With SevenNet-l3i5 (machine-learned potential), we obtain for rhombohedral PdNi (R-3m, rhombohedral) (starting model isostructural with CuPt) a V/N of 13 Å^3/atom. In the lab, ZrO2 (P21/c) shows a volume of 11.70 Å³/atom (diffraction). With r2SCAN+SOC, we obtain for tetragonal ZrO2 (zirconium oxide) (I4/m, tetragonal) a V/N of 14 Å^3/atom. Calculations on orthorhombic MgHfB4 (Pmmm, orthorhombic) with SevenNet-0 (machine-learned potential) yield a V/N of 10 Å^3/atom. Calculations on HfWC2 (P4/mmm) with PW91 yield a V/N of 11 Å^3/atom. With PBE+U, we obtain for tetragonal CdZn3Ni8O16 (P-4m2, tetragonal) a V/N of 11 Å^3/atom. Measurements on GaS (P63/mmc) find a volume of 21.57 Å³/atom (diffraction). Calculations on hexagonal GaS (gallium(II) sulfide) (P6_3mc, hexagonal) with PBE+D3(BJ) yield a V/N of 22 Å^3/atom. Calculations on trigonal Mo2Se3Te (P3m1, trigonal) (P3m1-ordered, unlike-pair fraction 6%) with DFT (LDA) yield a V/N of 21 Å^3/atom. Experimentally, NiGa (Pm-3m) has a volume of 12.02 Å³/atom (diffraction). Calculations on B2 NiGa (Pm-3m, cubic) with DFT (r2SCAN) yield a V/N of 12 Å^3/atom. Calculations on orthorhombic La2AlTaO7 (Cmmm, orthorhombic) with PET-MAD-S 1.6 (machine-learned potential) yield a V/N of 14 Å^3/atom. With MACE-MPA-0 (machine-learned potential), we obtain for B5AlP4As2 (Cm) a V/N of 14 Å^3/atom. Calculations on orthorhombic Hf3Zr2CN4 (Immm, orthorhombic) (ε_biax = +3.6% in the (001) plane) with DFT (PBEsol) yield a V/N of 12 Å^3/atom. In experiments on unstrained LiNbO3 (R3c), the volume is 10.62 Å³/atom (diffraction). With MACE-MPA-0 (machine-learned potential), we obtain for ferroelectric LN (ε_biax = +1.5% in the (0001) plane) a V/N of 11 Å^3/atom. Calculations on tetragonal Ba2BiTaO6 (P4/mmm, tetragonal) with SevenNet-0 (machine-learned potential) yield a V/N of 16 Å^3/atom. Calculations on Pt3Se4Te2 (P-3m1) with PBE+D3(BJ) yield a V/N of 21 Å^3/atom. In experiments on unstrained MgO (Fm-3m), the volume is 9.33 Å³/atom (298 K, diffraction). With PET-OMAD-S (machine-learned potential), we obtain for cubic MgO (magnesia) (Fm-3m, cubic) (ε_biax = -2.4% in the (111) plane) a V/N of 9 Å^3/atom. With DFT (r2SCAN), we obtain for Sn6PbSi3 (Cm) (-1.5% uniaxial strain along [100]) a V/N of 30 Å^3/atom. Calculations on GaAlSb2 (P3m1) with PET-MAD-S 1.6 (machine-learned potential) yield a V/N of 29 Å^3/atom. In experiments on unstrained NiSi2 (Fm-3m), the volume is 13.17 Å³/atom (diffraction). With DFT (PBE), we obtain for cubic NiSi2 (nickel disilicide) (Fm-3m, cubic) (ε_biax = +3% in the (001) plane) a V/N of 14 Å^3/atom. Calculations on hexagonal LaZn2B (P6_222, hexagonal) with SevenNet-l3i5 (machine-learned potential) yield a V/N of 18 Å^3/atom. Calculations on monoclinic Ag2NiSn (Pm, monoclinic) (ε_biax = +2.4% in the (001) plane) with SevenNet-0 (machine-learned potential) yield a V/N of 18 Å^3/atom. With DFT (LDA), we obtain for rhombohedral LaAlH6 (R-3m, rhombohedral) (ε_biax = +1% in the (0001) plane) a V/N of 9 Å^3/atom. With SevenNet-0 (machine-learned potential), we obtain for cubic FeCoNi2 (F-43m, cubic) (at 9 gigapascals) a V/N of 10 Å^3/atom. With PET-OMat-S (machine-learned potential), we obtain for triclinic MgCd2ZnSe4 (P1, triclinic) a V/N of 28 Å^3/atom. With PBE+D3(BJ), we obtain for rhombohedral Ta2Mo2O11 (R-3m, rhombohedral) a V/N of 16 Å^3/atom.